Calculated properties

## NaBC (space group P6_3/mmc, No. 194), Na-site Sr (Sr_Na), doped with 12.5% strontium
r2SCAN results
lattice constant a: 2.832 Å
lattice constant c: 8.470 Å
mean distance from the doped site to its 18 nearest neighbours: 2.753 Å
change in volume per atom: 3.736 %

## ScAu2Al (space group Fm-3m, No. 225)
r2SCAN results
lattice constant a: 6.549 Å
density: 11.02 g/cm³
mean distance to the nearest neighbour: 2.836 Å
shortest distance between two atoms: 2.836 Å
experiment: a = 6.53 Å

## PbSnTe2, (11-20) film, about 9 Å thick ({110} on the underlying cubic axes), with S for the outermost Te
HSE06 results
ionization energy: 4.64 eV

## CoNi2Ga6 (space group P-3m1, No. 164), Ni-site Li (Li_Ni), 1 out of 8
PBEsol results
remark: doubtful
substitution energy: 1.06 eV

## ScSeS (space group P-1), (010) surface, 9.6 Å film
LDA results
electron affinity: 4.23 eV

## ZrNiGa (space group P-62m, No. 189)
r2SCAN results
lattice constant a: 6.854 Å
lattice constant c: 3.439 Å
density: 7.820 g/cm³
mean distance to the nearest neighbour: 2.572 Å
shortest distance between two atoms: 2.469 Å

## Fe3Al5 (space group P4/mmm, No. 123), (110) surface plane, 6.2 Å slab
PBEsol results
net moment: 0.43 μB/atom

## Tl2PbZrS4 (space group C2/c, No. 15), neutral antisite Tl on the Zr sublattice (Tl_Zr), periodic cell with 32 atoms
HSE06 results
calculated widest gap near the Fermi level: 0.974 eV
calculated gap between filled and empty levels: 0.000 eV

## HgSe (space group Pnma), neutral Se-on-Hg antisite, 32-atom cell
HLE17 results
calculated widest gap near the Fermi level: 0.749 eV
calculated gap between filled and empty levels: 0.749 eV
experiment: undoped HgSe (F-43m): band gap = 0.0 eV (zero-gap material)

## Co2Pd2Ni5 (space group C2/m, No. 12)
HSE06 results
remark: doubtful: the cell isn't fully relaxed
energy of formation: -0.18 eV/atom

## V5Pd (space group C2/m), (100) surface, 13.3 Å film
HSE06 results
remark: doubtful: it includes the strain energy of another functional's geometry
surface energy: 2.98 J/m2

## YPdGe2 (space group C2/m, No. 12), Pd-site Pt (Pt_Pd), 1 out of 8
r2SCAN+rVV10 results
remark: doubtful: the cells may differ in a second way, such as a distortion that only some of them made, so their differences needn't come from the stated change
density of states within about 0.4 eV of the Fermi level: 0.302 states/eV per atom